According to r2SCAN, a (1 0 0)-oriented surface of monoclinic Hf$_4$CuSi$_4$ (No. 12) has an electron work function of 4.29 eV.
At the AMSET without the carriers' screening of phonons (r²SCAN's bands fitted to HSE06's, with spin-orbit coupling) level, monoclinic SbAsTe$_3$ (No. 12) (temperature: 900, bands: hse06, carriers: holes, doping: 19) shows a fraction of hole scattering due to polar phonons in the pure crystal at 900 K of 83 %, a hole POP scattering rate at 900 K (undoped crystal) of 103.5 per ps and a p-type Seebeck coefficient S (10¹⁹ cm⁻³, 900 K, AMSET) of 58 μV K⁻¹.
According to AMSET without the carriers' screening of phonons (r²SCAN's bands fitted to HSE06's, with spin-orbit coupling), stannite Cu$_2$ZnSiTe$_4$ has a p-type carrier mobility at 300 K computed with AMSET of 300 cm²/Vs, a maximum p-type power factor at 300 K from AMSET of 20.6 μW/(cm K²), a p-type Seebeck coefficient S (10¹⁹ cm⁻³, 300 K, AMSET) of 255 μV K⁻¹, a figure of merit zT at 300 K and optimal hole doping, using an assumed value of κ$_l$ of 0.44, an AMSET-calculated p-type mobility at 300 K along the axis with the second-highest mobility of 295 cm²/Vs and a hole POP scattering rate at 300 K (undoped crystal) of 13.1 per ps.
At the r2SCAN level, CaTa2N4 (Cmcm) shows a total magnetic moment per atom of 0.00 Bohr magnetons per atom.
At the HSE06 with spin-orbit coupling where it matters, at 300 K level, orthorhombic SbAsSe$_3$ (No. 62) (carriers: holes) shows a hole density-of-states effective mass (HSE06) of 2.16 mₑ.
At the r2SCAN level, triclinic ordered SrHf$_{0.75}$Ti$_{0.25}$O$_3$ (No. 2) shows a theoretical band gap of 3.19 eV.
According to r²SCAN+rVV10, orthorhombic SiSe (No. 36) has a phonon frequency with the largest IR intensity of 363 cm⁻¹, a maximum IR mode intensity of 252 km/mol per formula unit, a volume-normalized sum of all IR mode intensities of 6.21 km/mol per Å³, a fraction of the total IR intensity in the strongest line of 83 % and a highest Γ-point phonon frequency without LO–TO splitting of 528 cm⁻¹.
At the r2SCAN level, orthorhombic HoPt (No. 62) shows a r2SCAN electron-phonon resistivity at 300 K in the lowest-resistivity direction of 16.00 μΩ cm.
At the r²SCAN+rVV10 level, Hf2Pt3 (I4/mmm) shows a density ρ of 17.97 g/cm3, a signed distance to the hull of all other phases (positive above) of 12 meV/atom, a cohesion energy of 7.52 eV atom⁻¹ and a total density of states (TDOS) at E$_F$ of 0.40 per eV per atom.
According to HSE06, monoclinic PS$_2$ (No. 4) has a theoretical E$_g$^dir of 2.37 eV.
According to harmonic phonons in HSE06 (with PBEsol+U's Born charges), Ca3V2O7 (Cmc21) has an rms vibrational amplitude of oxygen along a single axis at 298 K with the HSE06 hybrid functional of 0.084 Å and an O-projected mean phonon frequency ⟨ω⟩ from HSE06 of 412 cm⁻¹.
At the r2SCAN level, trigonal ordered Zr$_{0.5}$Ti$_{1.5}$InN (No. 156) shows a density ρ of 6.76 g/cm3, a signed distance to the hull of all other phases (positive above) of 20 meV/atom, a cohesion energy of 5.46 eV atom⁻¹ and a total density of states (TDOS) at E$_F$ of 0.45 per eV per atom.
According to r2SCAN, orthorhombic Y$_2$ZnS (No. 63) has an average volume per atom of 22.4 Å³/atom.
According to HSE06, Y2TeS2 (Immm) has a theoretical band gap of 2.64 eV.
At the r2SCAN level, trigonal Bi$_2$Ga$_2$Te$_5$ (No. 164) shows an imaginary part of the interband dielectric function averaged over 800–2500 nm of 27.0, a spectrally averaged (700–1350 nm) volume-normalised absorption of a small nanosphere in water of 2.4 μm² per μm³ and a spectrally averaged (400–700 nm) volume-normalised absorption of a small nanosphere in water of 9.0 μm² per μm³.
At the r²SCAN+rVV10 level, BaZnPb (P63/mmc) shows a bulk modulus of 37 GPa.
At the r2SCAN level, cubic Gd$_2$Ti$_2$O$_7$ (No. 227) shows a theoretical band gap of 3.18 eV. When Gd2Ti2O7 (Fd-3m) is measured, the band gap is 3.5 eV (cubic pyrochlore).
According to HSE06, orthorhombic LiSr$_3$Ti$_5$Ta$_3$O$_{21}$ (No. 36) has a theoretical band gap of 4.00 eV.
At the r²SCAN+rVV10 level, a (1 0 2)-oriented surface of monoclinic Ba$_2$Si$_3$O$_8$ (No. 14) shows a γ$_{surf}$ of 0.92 J m-2.
According to r²SCAN+rVV10, a (10$\bar{1}$3)-oriented surface of hexagonal PrNHCl (No. 186) (remark: may be polar) has a γ$_{surf}$ of 0.95 J m-2.
At the r2SCAN level, the (100) surface of Fe8In2Si (C2/m) shows an electron work function of 4.25 eV.
According to r2SCAN, 3C-SiC has a rigidity modulus of 203 GPa and a modulus of elasticity of 470 GPa. When it is measured, the shear modulus is 192 GPa (zinc blende (3C, beta), quoted earlier experiment) and the Young's modulus is 440 GPa (polycrystal, CVD, over 99.99% dense).
At the r2SCAN level, tetragonal SrCu$_4$P$_3$ (No. 123) shows a bulk modulus of 105 GPa.
According to r2SCAN, tetragonal Sr$_2$NiWO$_6$ (No. 87) has an average volume per atom of 12.2 Å³/atom. When Sr2NiWO6 (I4/m) is measured, the volume is 12.22 Å³/atom (diffraction).